Calculated properties

r2SCAN predicts that Ti3TaC2 [R-3m] has a calculated bandgap energy of 0.0 eV. r2SCAN predicts that B2 iron rhodium has an enthalpy of formation of -0.2 eV per atom. HSE06 predicts that KLi2As [Pmmn] has a calculated bandgap energy of 1.4 eV. diffusion Monte Carlo on cohesion (with LDA's fixed nodes, against r2SCAN+rVV10) gives ZrP2Se6 [R3] a DMC correction to the cohesive energy of -0.16 eV per atom. r2SCAN predicts that Zr2Ti2C3 [C2/m] has a ρ of 5.56 g/cm³, an E_hull (compound itself excluded from the hull) of 15 meV per atom, an E_coh per atom of 7.15 eV per atom and a Fermi-level density of states of 0.38 per eV per atom. diffusion Monte Carlo on cohesion (with LDA's fixed nodes, against r2SCAN) predicts that Sr5CaO6 [C2/m] has a DMC correction to the cohesive energy of -0.04 eV per atom. the RPA on formation and cohesion (on r2SCAN's orbitals) gives the Co-In compound CoIn2 [Fm-3m] (remark: from fcc In) an E_f (RPA) of 0.08 eV per atom. r2SCAN gives ordered MgSe0.5S0.5 [R-3m] an enthalpy of formation of -1.6 eV per atom. diffusion Monte Carlo on cohesion (with LDA's fixed nodes, against r2SCAN) gives the strontium beryllium oxide Sr2BeO3 [C2/c] a DMC correction to the cohesive energy of -0.12 eV per atom. r2SCAN+rVV10 gives cubic cadmium(II) telluride a ρ of 5.75 g/cm³, an E_hull (compound itself excluded from the hull) of -287 meV per atom and an E_coh per atom of 2.43 eV per atom. Experimentally, it has a density of 5.849 g/cm³ and a cohesive energy of 94.6 kcal/mol, or 2.05 eV per atom (atomization energy per formula unit). r2SCAN gives the Cu-Ga compound Cu7Ga [Fm-3m] an enthalpy of formation of -0.1 eV per atom. r2SCAN gives a (110) slab of lithium barium nitride LiBaN [P4_2/mmc] a work function Φ of 1.5 eV. r2SCAN predicts that a (012) slab of yttrium tantalum nitride YTaN2 [Pnma] has a surface energy per unit area of 1.9 J/m². r2SCAN gives fcc scandium(II) hydride an enthalpy of formation of -0.7 eV per atom. When it is measured, the formation enthalpy is -201 kJ/mol. r2SCAN gives BaLaMgRuO6(121) surface [I-4] a surface energy per unit area of 1.3 J/m². r2SCAN+rVV10 gives CsAl3(Se2O5)3(SeO3)2 [P-62c] a V/N of 15 A^3/atom. Experiment gives it a volume of 14.72 Å³/atom (293 K, diffraction). r2SCAN gives RbKSiO3(010) surface [Ama2] (remark: perhaps lowered by a distortion) a surface energy per unit area of 0.5 J/m². r2SCAN+rVV10 gives CuGa3As2Te2 [P-4m2] a bulk modulus B of 66 GPa. HSE06 gives In2AlAsSe3 [Cm] a calculated direct band gap of 1.30 eV and a calculated band-gap energy (incl. SOC) of 1.14 eV. r2SCANh gives SrAs2O6 [P-31m] an enthalpy of formation of -1.9 eV per atom. r2SCAN predicts that Y2Si3O3N4 melilite(201) surface has a surface energy per unit area of 1.8 J/m². the RPA on formation and cohesion (on r2SCAN's orbitals) predicts that the zirconium tin fluoride ZrSnF6 [P2/c] (remark: from hcp Zr and white Sn) has an E_f (RPA) of -3.29 eV per atom. r2SCAN gives Al4B6O15 [R3] an elastic shear modulus of 80 GPa and a modulus of elasticity of 195 GPa. r2SCAN predicts that the Fe-Al compound Fe4Al3 [P1] (remark: the magnetic order is undecided) has a magnetization M of 0.0 μB/atom.